At the Allen and Dynes's formula in PBEsol level, beta-Sn (I41/amd) (mu star: 0.09) shows a superconducting temperature by Allen and Dynes's formula of 4.4 K. In the lab, it shows a superconducting temperature of 3.72 K.